Calculated properties

Mg2SnGeO6 in R3 by DFT (PBE) -> volume 11 Å³ per atom
In₃NAs₂ in #44, +1% (001) biaxial strain by WC -> volume 24 Å³ per atom
orthorhombic nickel monosilicide in #62 by PET-OMat-S (machine-learned potential) -> volume 12 Å³ per atom [observed: volume 12.10 Å³/atom (diffraction)]
Hf₃ZrMoWN₆ in #146, +2.4% (0001) biaxial strain by DFT (PBEsol) -> volume 12 Å³ per atom
Co3S4 in Fd-3m by PET-OMat-S (machine-learned potential) -> volume 14 Å³ per atom [observed: volume 14.91 Å³/atom (diffraction)]
RuCuAl in F-43m by PET-OMat-S (machine-learned potential) -> volume 15 Å³ per atom
InGa₄P₅ in #44 by DFT (PBE) -> volume 22 Å³ per atom
NiCu₃ in #221 by PET-OMAD-S (machine-learned potential) -> volume 11 Å³ per atom